[PET-OMat-S (machine-learned potential)] high quartz (SiO2), +1% uniaxial strain along [0001]: atomic volume = 14 A^3/atom; vs measured: unstrained SiO2 (P6222): volume = 13.23 Å³/atom (diffraction)
[PBEsol] WCrB8 (C2/m), +2.4% biaxial strain in the (010) plane: atomic volume = 8 A^3/atom